First-principles data

Task: estimate the DD-RSH-CAM result for B2CSe [I-42d, tetragonal] (on the lattice of B2CS).
Answer: calculated minimum direct energy gap 1.583 eV

Q: What does M06-SX give for α-V2Zn2O7 [C2/c, monoclinic] (at 4.5 GPa)?
A: The calculated minimum direct energy gap is 4.221 eV.

Measurements on MgCu2SiS4 (Pmn21) find a band gap of 3.2 eV (powder, UV/Vis/NIR diffuse reflectance).
Task: estimate the PBEsol+U result for MgCu2SiS4 [I-42m].
Answer: calculated minimum direct energy gap 2.035 eV

Task: estimate the PBEsol result for MgPb2Si2O7 [P-42_1m, tetragonal].
Answer: calculated minimum direct energy gap 2.786 eV